Simulation summary

[DFT-PBE] ZrO2 (zirconia) (space group Pca21): calculated direct gap Eg,dir = 3.961 eV [observed: ZrO2 (monoclinic, P21/c): smallest direct gap = 5.3 eV (electron energy loss spectroscopy)]
[DFT-PBE] Ca2MgZn3O6 (space group R3): calculated direct gap Eg,dir = 1.731 eV
[mBJ] ordered Sc0.5In0.5N (space group C2/m): calculated direct gap Eg,dir = 2.326 eV
[DFT-HSE06] Ruddlesden–Popper KLaTiO4: calculated direct gap Eg,dir = 4.184 eV [observed: band gap = 4.09 eV (powder)]
[GW (G₀W₀@PBE)] Na2PtCl6 (space group Fm-3m): calculated direct gap Eg,dir = 3.755 eV
[DFT-PBEsol] Tl2LiSbI6 (space group Fm-3m), fixed Cs2LiSbI6 cell: calculated direct gap Eg,dir = 2.117 eV
[AM05] Cd2HgS2Se (space group P3m1), P = 0.5 GPa (remark: doubtful: the differences between the cells may be largely numerical noise or rounding): calculated direct gap Eg,dir = 0.170 eV
[DFT-r2SCAN] antifluorite lithium selenide: calculated direct gap Eg,dir = 4.035 eV
[PBE0@PBE] ordered Mg0.25Zn0.75O (space group P3m1), -3% strain along the [0001] axis, no transverse cell relaxation: calculated direct gap Eg,dir = 3.848 eV [observed: Mg0.25Zn0.75O (alloy, P63mc): band gap = 3.83 eV (film, optical absorption)]
[HSE06@PBE] KNbO3 (potassium niobate) (space group Pm-3m), biaxially strained by +2% in the (001) plane, cell otherwise fixed: calculated direct gap Eg,dir = 3.952 eV
[DFT-HSE06] ScBiO3 (space group Cc): calculated direct gap Eg,dir = 3.974 eV
[HSE06+D3(BJ)-ATM] Y2Sc3Al2InN8 (space group Pmm2), applied [100]–[010] shear of +3.6%: calculated direct gap Eg,dir = 1.674 eV
[mBJ] Cd4SSeTe2 (space group Pm), P = 1.5 GPa: calculated direct gap Eg,dir = 1.583 eV
[DFT-HSE06] ordered Zr0.5Ti0.5Se2 (space group P21/m): calculated direct gap Eg,dir = 0.946 eV
[HSE06@PBE] SnGe2SiO8 (space group P2/m), biaxially strained by -0.5% in the (001) plane: calculated direct gap Eg,dir = 3.668 eV
[AM05] Na2Pd3Se4 (space group Fddd): calculated direct gap Eg,dir = 0.611 eV